First-principles data

formula & symmetry & method & result & experiment \\
\hline
ordered Mg₂.₅Zn₀.₅Pd₂ & P4/mmm, No. 123 & r2SCAN meta-GGA & real permittivity ε′ at 633 nm -14; Im(ε) at 633 nm 11 & - \\
In₂S₃ & Cc, No. 9 & r2SCAN+rVV10 & pressure derivative of the band gap -14.6 meV/GPa; calculated bandgap volume deformation potential α_V 0.42 eV; calculated a_V (lowest direct gap) 0.42 eV; bulk modulus 28.8 GPa & In2S3 (I41/amd): bulk modulus = 57 GPa (powder, 300 K, synchrotron X-ray diffraction in a diamond anvil cell); In2S3 (spinel, Fd-3m): pressure slope of the gap = 76 meV/GPa (298 K, indirect gap, optical absorption) \\
CuCdCl₄·4H₂O & P1̄, No. 2 & r2SCAN+U+rVV10 & formation energy -1.09 eV atom⁻¹ & - \\
BaAl₂(P₂O₇)₂ & P1̄, No. 2 & r2SCAN meta-GGA & n(Ba 5p) per atom summed over filled states 5.9; occupied Ba 5p band center relative to the valence band maximum -10.34 eV; n(Al 3p) per atom summed over filled states 0.8; occupied Al 3p band center relative to the valence band maximum -5.48 eV; n(P 3p) per atom summed over filled states 1.1; occupied P 3p band center relative to the valence band maximum -5.42 eV & - \\
ordered Hf₀.₅Zr₀.₅Cu₃ & R3̄, No. 148 & r2SCAN meta-GGA & ε_2 at 3 eV excluding the intraband (Drude) term 16; ε_2 at 5 eV excluding the intraband (Drude) term 10 & - \\
CrFePt₁₄ & P4/mmm, No. 123 & r2SCAN meta-GGA & formation energy -0.17 eV atom⁻¹ & - \\
FrFeF₆ & R3̄m, No. 166 & r2SCAN+U & n(Fe 3d) per atom summed over filled states 5.4; occupied Fe 3d band center relative to the valence band maximum -5.05 eV; n(F 2p) per atom summed over filled states 5.5; occupied F 2p band center relative to the valence band maximum -1.53 eV & - \\
CaV2O5 & Pmmn & r2SCAN+U & B/G 1.64; longitudinal sound velocity 6.28 km s⁻¹; shear wave velocity 3.64 km s⁻¹; average sound velocity 4.04 km s⁻¹; characteristic Debye temperature Θ 518 K; minimum lattice thermal conductivity 1.4 W m-1 K-1 & - \\
C14H14N4O3S & P21 & r2SCAN+rVV10 & formation energy -0.23 eV atom⁻¹ & - \\
FrHg₃F₉ & P6/mmm, No. 191 & r2SCAN meta-GGA & minimum Hg–F interatomic distance 2.15 Å; minimum Fr–F interatomic distance 3.53 Å & - \\
Ta₂NbRh₉ & P4/mmm, No. 123 & r2SCAN meta-GGA & minimum Nb–Rh interatomic distance 2.73 Å; smallest rhodium–rhodium separation d_min 2.73 Å; minimum Ta–Rh interatomic distance 2.73 Å & - \\
MgPd₆Ag₂ & P4₂/mnm, No. 136 & r2SCAN meta-GGA & optical absorption per unit volume of a small spherical particle in water between 400 and 700 nm 21 μm²/μm³; optical absorption per unit volume of a small spherical particle in water between 700 and 1350 nm 4.7 μm²/μm³ & - \\